First-principles data

BaCu2ThTe4 (Cm, no. 8) was studied in HSEsol, where its formation energy from the elements equals -1.13 eV/atom.

In the lab, HgTe (F-43m) shows a density of 8.17 g/cm³ and a cohesive energy of 295 kJ/mol (heats of formation). cinnabar-type mercury telluride was studied in PBE, where its ρ_calc equals 8.06 g/cm3, its signed distance to the hull of all other phases (positive above) equals 57 meV atom⁻¹ and its atomisation energy per atom equals 1.41 eV/atom.

U4CPO2 (C2/m) was studied in r2SCAN, where its largest atomic magnetic moment equals 1.80 μB, its magnetization equals 0.00 T, its magnitude of the spin polarisation of the Fermi-level density of states equals 0.0 % and its FM stabilisation energy against the most favourable competing order equals -16 meV per magnetic atom.

Ti3Fe2CoAs3 (Amm2, no. 38) was studied in r2SCAN, where its atomic volume equals 13.7 Å³/atom.

Within r²SCAN+U, CrAs3O6 (Ima2) is found to have a formation energy from the elements of -1.55 eV/atom.

Li3Ni2Mn3O8 (R-3, no. 148) was studied in r²SCAN+rVV10, where its net magnetic moment μ equals 0.25 μ_B/atom.

IrSeI (F-43m) was studied in r²SCAN+D4, where its formation energy from the elements equals -0.26 eV/atom.

LuAgTe2 (R-3m, no. 166) was studied in r²SCAN+rVV10, where its atomic volume equals 28.0 Å³/atom.

Mg2RuH4 (Cmcm, no. 63) was studied in PBE, where its ρ_calc equals 3.59 g/cm3, its signed distance to the hull of all other phases (positive above) equals -32 meV atom⁻¹ and its atomisation energy per atom equals 3.02 eV/atom.

BaSrGa4H4 (P-3m1, no. 164) was studied in r2SCAN, where its compression modulus equals 48 GPa.

Within r²SCAN+rVV10, Na3AuS2 (R-3c, no. 167) is found to have a formation energy from the elements of -1.04 eV/atom.

TaCoOsGe (F-43m, no. 216) was studied in r2SCAN, where its largest atomic magnetic moment equals 1.68 μB, its magnetization equals 0.41 T and its FM stabilisation energy against the most favourable competing order equals 51 meV per magnetic atom.

Within r²SCAN+U, Ca3Fe2O5Br2 (I4/mmm) is found to have a theoretical direct band gap of 2.69 eV.

CaMnTeO6 (P312) was studied in r²SCAN+U, where its ρ_calc equals 4.74 g/cm3 and its signed distance to the hull of all other phases (positive above) equals -67 meV atom⁻¹.

In the lab, ZnGeP2 (I-42d) shows a volume of 20.05 Å³/atom (diffraction). chalcopyrite zinc germanium phosphide was studied in r2SCAN, where its atomic volume equals 19.9 Å³/atom.

Within DD-r²SCANH with spin-orbit coupling, Tl3TaS4 (I-43m) is found to have an E_g^dir − E_g (DD-r2SCANH) of 0.25 eV.